Relaxed structures from a DFT study of SnO2 (P42/mnm) with W on 2.08% of the Sn sites (5.7×10²⁰ cm⁻³); periodic array of neutral dopants, at the undoped r2SCAN lattice

They can include metastable forms, forms that only their symmetry keeps from distorting, and reference structures, such as a clean host or a free molecule. Many lattices were held, and may come from another functional.

A doped cell at another concentration (32 O, 15 Sn and 1 W atoms, net moment 1.1 μB), relaxed in r2SCAN on the undoped crystal's lattice:
48
Lattice="4.7593 4.7593 6.4018 -4.7593 4.7593 -6.4018 -4.7593 -4.7593 6.4018" pbc="T T T"
O -3.861 3.862 -4.856
Sn -2.379 2.38 -1.597
O -3.833 3.835 -1.597
O -3.307 1.456 -0.003
O -1.454 3.309 -0.003
O -0.899 0.9 1.545
O -3.812 -0.912 1.594
O -5.704 0.915 1.594
Sn -2.379 2.38 1.592
O -3.833 3.835 1.591
O 0.914 3.814 1.594
O -0.914 5.706 1.594
O -6.217 -1.457 3.198
O -1.449 -1.449 3.191
Sn -4.759 0.001 3.198
Sn 0 0.002 3.213
O -3.302 1.46 3.198
O 1.451 1.452 3.191
O -1.458 3.303 3.198
Sn 0 4.76 3.198
O 1.458 6.218 3.198
Sn -2.377 -2.376 4.79
O -3.844 -0.945 4.802
O -5.673 0.947 4.801
O -0.926 0.927 4.805
Sn -2.381 2.382 4.805
Sn 2.379 2.379 4.79
O 0.946 3.846 4.801
O -0.945 5.674 4.802
O -3.86 3.863 4.851
W -4.759 -4.757 6.399
O -3.375 -3.374 6.399
O -1.474 -1.473 6.399
Sn -4.759 0.001 6.399
Sn 0 0.002 6.399
O -3.306 1.454 6.399
O 1.475 1.476 6.399
O -1.451 3.306 6.399
O 3.376 3.376 6.399
Sn 0.001 4.76 6.399
Sn -2.377 -2.376 8.008
O -0.926 0.928 7.993
Sn -2.381 2.382 7.993
Sn 2.379 2.38 8.007
O -1.449 -1.449 9.607
Sn 0.001 0.002 9.585
O 1.451 1.452 9.606
O -0.898 0.9 11.253
